Calculated properties

With DFT (PBEsol), we obtain for the t-tellurium (10-11) surface (t_film = 12.8 Å) a work function Φ of 4.7 eV. As measured, Te (P3121) has a work function of 4.95 eV.

With PBE+D3(BJ), we obtain for the (001) face of CdSe (cadmium(II) selenide) [Fm-3m, No. 225] (t_film = 17.0 Å) a work function Φ of 5.0 eV.

With DFT (PBEsol), we obtain for a film, in (100) orientation, of SnP (tin monophosphide) (thickness ≈ 12 Å, Ge substituted for the outermost Sn) a work function Φ of 5.1 eV.

Calculations on a film, in (10-10) orientation, of MoC (molybdenum monocarbide) (thickness ≈ 8 Å, P substituted for the outermost C) with DFT (PBEsol) yield a work function Φ of 5.0 eV.

Calculations on the ordered W0.5Mo0.5GeSi (100) surface [C2/m, No. 12] (t_film = 16.0 Å) with WC yield a work function Φ of 4.5 eV.

With DFT (PBEsol), we obtain for the alpha′-CoFe (110) surface (t_film = 7.9 Å) a work function Φ of 5.0 eV.

With DFT-LDA, we obtain for a 2D slab of TiOBr (titanium(III) oxybromide) [Pmmn, No. 59] (1 ML) a work function Φ of 5.1 eV.

Calculations on the (010) face of FeSb2 (iron diantimonide) [Pnnm, No. 58] (t_film = 9.6 Å) with DFT (PBE) (remark: doubtful) yield a work function Φ of 4.6 eV.

Calculations on a 2D slab of PtSeTe [P3m1, No. 156] (4 monolayers) with DFT-LDA (remark: doubtful) yield a work function Φ of 4.5 eV.

Calculations on the ScB2N3 (100) surface [C2/m, No. 12] (t_film = 5.3 Å) with DFT-LDA yield a work function Φ of 4.8 eV.

With PBE+rVV10L, we obtain for the beta-antimony(III,V) oxide (001) surface (t_film = 6.5 Å) a work function Φ of 5.1 eV.

With DFT (PBEsol), we obtain for a (001) film of MoGe2 (about 8 Å thick, with Al for the outermost Ge) a work function Φ of 3.4 eV.

With DFT (PBE), we obtain for the PdNi3GeSi (010) surface [P2_1/m, No. 11] (t_film = 7.5 Å) a work function Φ of 4.8 eV.

With DFT (PBE), we obtain for the ordered Cs0.5Rb0.5 (010) surface [P2_1/m, No. 11] (t_film = 21.0 Å) a work function Φ of 2.2 eV.

Calculations on a sheet of HfSeTe [P3m1] (2 layers) with PBE+D3(BJ) (remark: doubtful) yield a work function Φ of 4.8 eV.

With r2SCAN meta-GGA, we obtain for the MoPt2-type VNi2 (001) surface (t_film = 3.8 Å) a work function Φ of 5.0 eV.

Calculations on the hexagonal Laves phase YOs2 (10-10) surface (t_film = 9.1 Å) with r2SCAN meta-GGA yield a work function Φ of 3.1 eV.

With DFT (PBE), we obtain for the Ti2CN (11-20) surface [R-3m, No. 166] (t_film = 7.6 Å) a work function Φ of 3.6 eV.

Calculations on a 2D slab of MnGaAlSe4 [R3m, No. 160] (1 ML) with vdW-DF-C09 (remark: doubtful) yield a work function Φ of 3.6 eV.

Calculations on the NaCl-type tin monoarsenide (001) surface (t_film = 17.1 Å) with r2SCAN+D3(BJ) yield a work function Φ of 4.4 eV.

With LAK, we obtain for the ReSTe (110) surface [F-43m, No. 216] (t_film = 8.8 Å) a work function Φ of 4.7 eV.

With DFT (PBEsol), we obtain for the rock salt scandium monophosphide (001) surface [Fm-3m, No. 225] (t_film = 10.5 Å) a work function Φ of 4.5 eV.

With AM05, we obtain for the (100) face of NbAs (niobium monoarsenide) [I4_1md, No. 109] (t_film = 3.4 Å) a work function Φ of 4.8 eV.

Calculations on the (010) surface of Ta2NbN3 [Ima2] (8.9 Å film) with DFT-LDA yield a work function Φ of 4.8 eV.

With PBE+D3(BJ), we obtain for a 2D slab of TiZrNTe2 [R3m, No. 160] (2 monolayers) (remark: doubtful) a work function Φ of 4.4 eV.

With DFT-LDA, we obtain for the WTi5C6 (100) surface [C2/m, No. 12] (t_film = 19.2 Å) a work function Φ of 4.4 eV.

Calculations on the θ-tantalum(III) nitride (11-20) surface [P-6m2, No. 187] (t_film = 8.9 Å) with r2SCAN meta-GGA yield a work function Φ of 4.6 eV. In experiments on TaN (phase not stated), the work function is 4.3 eV (film, approximate, gate metal).

Calculations on a sheet of C [R-3m] (4 layers) with DFT-LDA yield a work function Φ of 4.6 eV. Measurements on C (graphene, P63/mmc) find a work function of 4.34 eV (monolayer, film).

Calculations on the fluorite-type nickel disilicide (111) surface (t_film = 12.4 Å) with DFT-LDA yield a work function Φ of 4.7 eV. In experiments on NiSi2 (Fm-3m), the work function is 5.03 eV.

With DFT-LDA, we obtain for the TiPdSi2 (010) surface [P2_1/m, No. 11] (t_film = 3.5 Å) a work function Φ of 4.6 eV.

With DFT (PBE), we obtain for the Li2CuGe (110) surface [F-43m, No. 216] (t_film = 4.2 Å) a work function Φ of 3.2 eV.

Calculations on a 2D slab of ordered NiSe0.5Te0.5 [P4mm, No. 99] (1 ML) with PBE+D3(BJ) (remark: doubtful) yield a work function Φ of 5.0 eV.